DFT results

formula  symmetry  system  experiment  method  remark  result
TiW$_{2}$Si$_{2}$C$_{5}$  R3m, No. 160  $\mathrm{Ti_{W}}^{0}$ center (site 2 of 2), 40-atom cell  -  r2SCAN  -  density of electronic states g(E) within roughly 0.4 eV on either side of the Fermi level 0.342 states/eV per atom
CuAu$_{14}$Ge  Amm2, No. 38  $\mathrm{Ge_{Au}}^{0}$ center (site 4 of 7), 32-atom cell  -  rev-vdW-DF2  -  density of electronic states g(E) within roughly 0.4 eV on either side of the Fermi level 0.331 states/eV per atom
AgIrCa$_{2}$C  P4/mmm, No. 123  $\mathrm{V_{Ir}}^{0}$ center, 30-atom cell  -  r2SCAN  -  density of electronic states g(E) within roughly 0.4 eV on either side of the Fermi level 0.349 states/eV per atom
Au$_{2}$NiCo$_{3}$Mn$_{2}$N  Fmm2, No. 42  -  -  r2SCAN  -  density of electronic states g(E) within roughly 0.4 eV on either side of the Fermi level 0.554 states/eV per atom; spin polarization P close to the Fermi level -24.94 %; largest atomic spin magnetic moment 3.360 μ_B
AlZn$_{2}$Sr$_{4}$Si$_{5}$  P$\bar{6}$m2, No. 187  -  -  HSE06  -  density of electronic states g(E) within roughly 0.4 eV on either side of the Fermi level 0.310 states/eV per atom
L21 AlCu$_{2}$Ti  -  -  -  LDA  -  density of electronic states g(E) within roughly 0.4 eV on either side of the Fermi level 0.478 states/eV per atom
Sr4Cu15AgAs8  Cm  -  -  PBEsol  -  density of electronic states g(E) within roughly 0.4 eV on either side of the Fermi level 0.252 states/eV per atom
MgY2Ni  P4/mmm  Al substituting for Ni, 25% Al  -  LDA  -  density of electronic states g(E) within roughly 0.4 eV on either side of the Fermi level 0.870 states/eV per atom
AgCuZnGeTe4  I-4  Pb substituting for Ag, 1 in 4  -  HISS  -  density of electronic states g(E) within roughly 0.4 eV on either side of the Fermi level 0.183 states/eV per atom
AgCa$_{5}$  C2/m, No. 12  $\mathrm{V_{Ca}}^{0}$ center (12-fold site), 36-atom cell  -  r2SCAN  -  density of electronic states g(E) within roughly 0.4 eV on either side of the Fermi level 1.007 states/eV per atom
TaSi$_{2}$  P3$_{2}$12, No. 153  $\mathrm{Ir_{Si}}$ center, 1 in 18  -  PBEsol  -  density of electronic states g(E) within roughly 0.4 eV on either side of the Fermi level 0.353 states/eV per atom
Fe$_{2}$SrPAs  I4mm, No. 107  $\mathrm{Pb_{As}}$ center, 1 in 5  -  r2SCAN+SOC  -  density of electronic states g(E) within roughly 0.4 eV on either side of the Fermi level 0.682 states/eV per atom
Ni$_{3}$Pt$_{2}$  Pm, No. 6  -  -  r2SCAN  -  density of electronic states g(E) within roughly 0.4 eV on either side of the Fermi level 0.877 states/eV per atom; spin polarization P close to the Fermi level -55.80 %; largest atomic spin magnetic moment 1.006 μ_B
Cu$_{3}$Ag$_{2}$Pt  Pmmm, No. 47  -  -  WC  -  density of electronic states g(E) within roughly 0.4 eV on either side of the Fermi level 0.356 states/eV per atom
Fe$_{2}$O$_{3}$  R$\bar{3}$c, No. 167  -  ordered moment 4.6 μB (for Fe)  SOGGA  -  density of electronic states g(E) within roughly 0.4 eV on either side of the Fermi level 0.828 states/eV per atom; spin polarization P close to the Fermi level -79.08 %; largest atomic spin magnetic moment 0.946 μ_B
Z phase (CrNbN)  -  $\mathrm{V_{N}}^{0}$ center, 24-atom cell  -  r2SCAN  -  density of electronic states g(E) within roughly 0.4 eV on either side of the Fermi level 0.437 states/eV per atom
W$_{2}$TaTi$_{2}$N$_{5}$  P3m1, No. 156  $\mathrm{O_{i}}^{0}$ center, 40-atom cell  -  r2SCAN  -  density of electronic states g(E) within roughly 0.4 eV on either side of the Fermi level 0.376 states/eV per atom
Pt2GeSi  P21/m  neutral N interstitial, 32-atom cell  -  PBEsol  -  density of electronic states g(E) within roughly 0.4 eV on either side of the Fermi level 0.256 states/eV per atom
Mg2Pt5Au  Pbam  neutral Au vacancy, 32-atom cell  -  r2SCAN+SOC  -  density of electronic states g(E) within roughly 0.4 eV on either side of the Fermi level 0.707 states/eV per atom
InGa$_{3}$As$_{3}$Bi  Cm, No. 8  -  -  r2SCAN-L  -  density of electronic states g(E) within roughly 0.4 eV on either side of the Fermi level 0.159 states/eV per atom
Al$_{4}$Ag  I4/mmm, No. 139  -  -  r2SCAN  doubtful  density of electronic states g(E) within roughly 0.4 eV on either side of the Fermi level 0.318 states/eV per atom
NiV$_{8}$  I4/mmm, No. 139  $\mathrm{O_{i}}^{0}$ center, 27-atom cell  -  r2SCAN  -  density of electronic states g(E) within roughly 0.4 eV on either side of the Fermi level 0.987 states/eV per atom
NiVSi  P3m1, No. 156  $\mathrm{As_{Si}}$ center (next to 4 Ni), 1 in 12  -  r2SCAN  -  density of electronic states g(E) within roughly 0.4 eV on either side of the Fermi level 0.629 states/eV per atom; spin polarization P close to the Fermi level 14.23 %; total magnetic moment per cell 8.445 μ_B; largest atomic spin magnetic moment 1.064 μ_B
Au$_{8}$TaZr  Cmmm, No. 65  -  -  r2SCAN+D3(BJ)-ATM  -  density of electronic states g(E) within roughly 0.4 eV on either side of the Fermi level 0.484 states/eV per atom